{"compound": "hexagonal Hf3InN2", "space_group": "P63/mmc", "method": "DFT (LDA)", "theoretical density [g/cc]": 13.10, "energy relative to competing phases [meV per atom]": 29, "total density of states (TDOS) at E_F [per eV per atom]": 0.46}
{"compound": "orthorhombic Cu3Pd2Sr3", "space_group": "Cmcm", "method": "DFT (r2SCAN)", "theoretical density [g/cc]": 5.76, "energy relative to competing phases [meV per atom]": 44, "cohesive energy per atom [eV/atom]": 3.46, "total density of states (TDOS) at E_F [per eV per atom]": 0.35}
{"compound": "cubic ordered Mg0.75Cd0.25S", "space_group": "P-43m", "system": "Cu replacing Mg", "method": "the study of a defect (r2SCAN, along one configuration coordinate)", "FWHM of the defect emission band at 300 K [eV]": 0.33, "defect Huang-Rhys factor S": 9.7}
{"compound": "big-cube Cu2Zr4O", "method": "DFT (r2SCAN)", "bulk modulus [GPa]": 144}
{"compound": "orthorhombic RhTaP", "space_group": "Pnma", "method": "DFT (r2SCAN)", "theoretical density [g/cc]": 12.39, "energy relative to competing phases [meV per atom]": 32, "cohesive energy per atom [eV/atom]": 6.45, "total density of states (TDOS) at E_F [per eV per atom]": 0.56}
{"compound": "(1 1 0) triclinic HgGe2O5 surface", "space_group": "P-1", "method": "DFT (r2SCAN)", "specific surface energy [J m-2]": 0.5}
{"compound": "rhombohedral BiYBa2O6", "space_group": "R-3", "method": "DFT (r2SCAN)", "volume per atom [Å³ per atom]": 16, "measured": "BiYBa2O6 (Fm-3m): volume = 15.73 Å³/atom (diffraction)"}
{"compound": "rhombohedral MoTl2I6", "space_group": "R-3", "method": "r2SCAN+rVV10", "theoretical density [g/cc]": 6.21, "energy relative to competing phases [meV per atom]": 16, "cohesive energy per atom [eV/atom]": 2.63, "total density of states (TDOS) at E_F [per eV per atom]": 0.51}
{"compound": "trigonal Ti2CrF9", "space_group": "P-3m1", "method": "DFT (r2SCAN)", "elongation of the crystal's equilibrium form": 1, "flatness of the Wulff construction": 1.03, "formation energy of a 5 nm nanoparticle [eV/atom]": -3.393}
{"compound": "(2 0 -1) monoclinic Ga7InCu8O16 surface", "space_group": "C2/m", "method": "DFT (r2SCAN)", "specific surface energy [J m-2]": 0.8}
{"compound": "red lead (Pb3O4)", "system": "H interstitial", "method": "the study of a defect (r2SCAN, against HSE06's band edges)", "formation energy of the defect with the Fermi level at mid-gap, under growth conditions that favour it [eV]": 0.50}
{"compound": "orthorhombic Pd4BaCs7I24", "space_group": "Fmm2", "method": "HSEsol", "calculated VBM–CBM gap [eV]": 0.0}